Calculated properties

Formula; Symmetry; Functional; Result; measured
Cs2PdBr2F4; I4/mmm; r²SCAN+rVV10 shifted to the HSE06 gap; "n⊥c (λ = 589 nm) 1.86; refractive index at 589 nm for light polarized along c 7.99"; -
LaYCo6; R3m; r²SCAN; DOS at the Fermi level 0.82 per eV per atom; -
FeCoPd4; C2/m; r²SCAN; "Vzz at the Fe nucleus -1.84 ×10²¹ V/m²; EFG asymmetry parameter η at the Fe site 0.53; Vzz at the Co nucleus -4.43 ×10²¹ V/m²; EFG asymmetry parameter η at the Co site 0.02; absolute value of the nuclear quadrupole coupling constant of cobalt 45.0 MHz; maximum cobalt nuclear quadrupole resonance (NQR) frequency 9.64 MHz"; -
TlMnVCl6; C2; HSE; computed band-gap energy 2.23 eV; -
Fe6Si5; C2/m; r²SCAN; E_f -0.19 eV atom⁻¹; -
Zr5CoPb3; P63/mcm; r²SCAN; K0 106 GPa; -
K2Ta2O3F6; Pnma; r²SCAN; electron effective mass me* along the b direction 0.85 m₀; -
Yb6NpO12; R-3; HSE; computed band-gap energy 3.64 eV; -
HoPd2Ge2; I4/mmm; r²SCAN; "real permittivity ε′ at 633 nm -4.3; absorptive part ε2 of the complex permittivity for 633 nm light 11"; -
SrZr3O4F6; Fm-3m; r²SCAN; "B/G 2.48; longitudinal acoustic velocity 6.91 km s⁻¹; transverse sound velocity 3.54 km s⁻¹; average speed of sound 3.96 km s⁻¹; ΘD 521 K; κL,min 1.5 W/mK"; -
RbCaFe2Cl8; C2/m; r²SCAN+U+rVV10; E_f -1.65 eV atom⁻¹; -
VAsO4; Pnna; r²SCAN; "slope of Eg versus pressure -12.5 meV/GPa; computed band-gap deformation potential dE_g/d ln V 1.02 eV; computed hydrostatic deformation potential of the lowest direct gap (dE/d ln V) 0.87 eV; bulk modulus 81.3 GPa"; -
La2Ir4PdGe3; P-4m2; r²SCAN; "plasma energy ħω_p 2.82 eV; root-mean-square Fermi velocity 3.70 ×10⁵ m/s; product of resistivity and mean free path 23.6 ×10⁻¹⁶ Ω m²; minimum plasma frequency 1.61 eV; highest plasma frequency ωp in any direction 3.26 eV; product of bulk resistivity and mean free path (ρ0λ) along the optimal axis 17.9 ×10⁻¹⁶ Ω m²"; -
Pt2AuGa2; P4/mbm; r²SCAN; "number of electrons in occupied 5d states per Pt atom 9.0; DOS-weighted average of E − EF over occupied Pt 5d states -4.18 eV; number of electrons in occupied 5d states per Au atom 9.7; DOS-weighted average of E − EF over occupied Au 5d states -4.54 eV; number of electrons in occupied 4s states per Ga atom 1.1; DOS-weighted average of E − EF over occupied Ga 4s states -7.97 eV"; -
CoMnCrO4; P4122; r²SCAN+U; E_f -1.91 eV atom⁻¹; -
Na2BaTi2Si4O14; Ima2; r²SCAN with spin–orbit coupling; r2SCAN+SOC band gap 3.93 eV; -
C13H14FeO5; P-1; r²SCAN+rVV10 shifted to the HSE06 gap; "long-wavelength index of refraction 1.74; optical dielectric constant 3.04; RI at 589 nm 1.78; long-wavelength refractive-index anisotropy 0.092; birefringence at a wavelength of 589 nm 0.108; Abbe number (νd) 30"; -
NiAgSb6; C2/m; r²SCAN+rVV10; E_f 0.01 eV atom⁻¹; -
La2Mg3Co2; C2/m; r²SCAN; "mean Bader charge on lanthanum atoms 1.09 e; mean Bader charge on magnesium atoms 0.63 e; mean Bader charge on cobalt atoms -2.03 e"; -
Pu2NI3; C2/m; r²SCAN+rVV10 shifted to the HSE06 gap; "long-wavelength index of refraction 2.59; optical dielectric constant 6.73; RI at 589 nm 2.50; long-wavelength refractive-index anisotropy 0.225; birefringence at a wavelength of 589 nm 0.286; E_onset (direct absorption, α = 1/μm) 1.40 eV"; -
K3PbPu3Se8; R-3m; r²SCAN+rVV10; "mean Bader atomic volume of potassium 22.1 Å3; mean Bader atomic volume of lead 25.7 Å3; mean Bader atomic volume of plutonium 20.7 Å3; mean Bader atomic volume of selenium 38.6 Å3"; -
Sr12Ga6Al; Im-3; r²SCAN; "NN Ga–Ga separation 2.50 angstrom; shortest Sr–Ga bond length 3.23 angstrom; shortest Sr–Al bond length 3.90 angstrom"; -
Y2FePt9; P4/mmm; r²SCAN; "shortest Fe–Pt bond length 2.72 angstrom; NN Pt–Pt separation 2.72 angstrom; shortest Y–Pt bond length 2.86 angstrom"; -
YRhBi2; P4/nmm; r²SCAN+rVV10; density of states at the Fermi energy including spin-orbit interaction 0.48 per eV per atom; -
Cu7Ag; Cmmm; r²SCAN; "NN Cu–Cu separation 2.49 angstrom; NN Ag–Ag separation 2.62 angstrom"; -
Pb5CdBr12; C2/m; r²SCAN+rVV10; DOS-weighted average of E − E_VBM over occupied Br 4p states -1.64 eV; -
AgInS2; R3m; HSE; "computed lowest direct bandgap 1.78 eV; computed band gap including spin-orbit coupling 1.48 eV"; "AgInS2 (chalcopyrite, I-42d): band gap 1.87 eV (direct); AgInS2 (I-42d): band gap 1.87 eV (300 K)"
AgInGa2Br8; P-3; r²SCAN+rVV10; "Vzz at the Ag nucleus -1.43 ×10²¹ V/m²; EFG asymmetry parameter η at the Ag site 0.00; Vzz at the In nucleus -0.115 ×10²¹ V/m²; EFG asymmetry parameter η at the In site 0.00; absolute value of the nuclear quadrupole coupling constant of indium 2.16 MHz; maximum indium nuclear quadrupole resonance (NQR) frequency 0.359 MHz"; -
Y2NiPdGa4; Amm2; r²SCAN; "Im ε_inter at ħω = 0.5 eV 40; Im ε_inter at ħω = 0.75 eV 27; Im ε_inter at ħω = 1 eV 22; Im ε_inter at ħω = 1.25 eV 30; Im ε_inter at ħω = 1.5 eV 26; Im ε_inter at ħω = 2 eV 19"; -
RbTlGa2I4; P2/m; r²SCAN+rVV10; E_f -0.72 eV atom⁻¹; -
PdTe2 (palladium ditelluride); C2/m; r²SCAN+rVV10; "Im ε_inter at ħω = 3 eV 9.8; Im ε_inter at ħω = 5 eV 4.8"; -
C11H12N2O2; P21; r²SCAN+rVV10 shifted to the HSE06 gap; "principal refractive index at 589 nm (40° from a) 1.58; refractive index along the b axis at 589 nm 1.81; refractive index (589 nm, 29° from c) 1.92"; -